Calculated properties

r²SCAN+U run on Mn2Cu3SbO6 in C2/m finished: maximum local magnetic moment = 4.26 μB, saturation magnetisation μ_0M_s = 0.00 T, energy of the lowest non-ferromagnetic order relative to the ferromagnetic state = -14 meV per magnetic atom
r²SCAN+rVV10 run on SnFe2CuC2O4F12(100) surface in C2/c finished: surface energy = 0.52 J/m^2
r²SCAN+U run on Ti3LaO6 in P2_12_12_1 finished: D_calc = 5.20 g/cc, E_compound − E_competing phases = 19 meV/atom
r²SCAN+U run on Ti2GeTc3O12 in I4_1md finished: volume per atom = 10.6 Å³ per atom
r2SCAN run on Al2CoMn in P4/mmm finished: magnetic moment = 0.64 μB/atom
r2SCAN run on CoVB4 in P2/m finished: volume per atom = 7.6 Å³ per atom
r2SCAN run on HfYGe2N5 in Pnma finished: computed minimum vertical gap between the valence and conduction bands = 1.43 eV
r2SCAN run on Fe2P2O7Cl2 in P-3 finished: average potential for lithium uptake down to 1.5 V = 2.71 V, lithium storage capacity with a lower cutoff voltage of 1.5 V = 545 mAh/g, relative volume change upon reaction with lithium down to 1.5 V = -21 %, share of the capacity that could be charge-compensated by complete reduction of iron = 83 %
r²SCAN+U run on MnCu3O4 in Cc finished: maximum local magnetic moment = 4.16 μB, saturation magnetisation μ_0M_s = 0.00 T, energy of the lowest non-ferromagnetic order relative to the ferromagnetic state = -44 meV per magnetic atom
r²SCAN+rVV10 run on Au5Ge2As3 in P1 finished: volume per atom = 20.5 Å³ per atom
r2SCAN run on NbCuCs2S4 in Imm2 finished: energy to release solid elemental sulfur = 1.33 eV per S atom, weight loss as sulfur in the first decomposition step = 4.7 %
r²SCAN+U run on Ga3MnO6 in P1 (remark: the magnetic order is undecided) finished: maximum local magnetic moment = 3.34 μB, saturation magnetisation μ_0M_s = 0.00 T, energy of the lowest non-ferromagnetic order relative to the ferromagnetic state = -0.5 meV per magnetic atom
HSE06 run on Mg3SbP in R3c finished: computed bandgap energy = 0.87 eV
r²SCAN+U run on MnCo3F12 in P-1 finished: volume per atom = 11.9 Å³ per atom
r2SCAN run on MoSnBaO6 in P2_1/m finished: formation energy = -2.30 eV/atom
r2SCAN run on Al5Ni6Zr2 in Pm-3 finished: computed bandgap energy = 0.00 eV
PBEsol+Gutzwiller run on Ti5NiMg2N8 in C2/m, bands: pbesol finished: r.m.s. on-site magnetic moment per Cartesian component at the largest-moment site (Gutzwiller method) = 1.27 μB
r2SCAN run on SrLa2CuO5 in Pnma finished: maximum local magnetic moment = 0.60 μB, saturation magnetisation μ_0M_s = 0.00 T, energy of the lowest non-ferromagnetic order relative to the ferromagnetic state = -10 meV per magnetic atom
r2SCAN run on CoSn3 in I41/acd finished: volume per atom = 21.0 Å³ per atom
r2SCAN run on Pd3S2(11-23) surface in R32 finished: surface energy = 0.74 J/m^2
r²SCAN+rVV10 run on VTaZrO7 in P2/c finished: magnetic moment = 0.00 μB/atom
r2SCAN run on GaFe7MnCd3S16 in C2 finished: bulk elastic modulus = 36 GPa
r²SCAN+U+rVV10 run on Mo3Ni2O8 in P6_3mc finished: formation energy = -1.68 eV/atom
r2SCAN run on zirconium oxide in P2_1/m, without spin polarization finished: volume per atom = 11.8 Å³ per atom; vs experimental value: ZrO2 (P21/c): volume = 11.70 Å³/atom (diffraction)
r²SCAN+rVV10 run on MoFeBiPbO6F in Cc finished: volume per atom = 13.9 Å³ per atom
r²SCAN+U run on IrCo2O4 in P-3m1 (remark: the magnetic order is undecided) finished: maximum local magnetic moment = 2.42 μB, saturation magnetisation μ_0M_s = 0.00 T, absolute DOS spin polarization at EF = 0.00 %
r²SCAN+rVV10 run on Pd2Te in Ama2 finished: volume per atom = 19.6 Å³ per atom
r2SCAN run on Be3NiO in P-4m2 (remark: the magnetic order is undecided) finished: maximum local magnetic moment = 0.35 μB, saturation magnetisation μ_0M_s = 0.13 T, absolute DOS spin polarization at EF = 49 %, energy of the lowest non-ferromagnetic order relative to the ferromagnetic state = -0.1 meV per magnetic atom
r2SCAN run on Zr4Fe3Li2Na3O15 in P-62m finished: volume per atom = 11.9 Å³ per atom
r²SCAN+rVV10 run on Sn5CdSb2 in I-42m finished: formation energy = 0.07 eV/atom
r²SCAN+U run on La7Ti4OsO21 in P-3c1 finished: G = 68 GPa, modulus of elasticity = 177 GPa
PBEsol+DMFT at 600 K with a fixed double counting run on YFeAl in Pnma, double counting: fixed, bands: pbesol, kelvin: 600 finished: DMFT magnetic-ion character of the band-edge states (lesser of the two edge values, 0 if there is no gap or a broad band defines it) = 0.00 %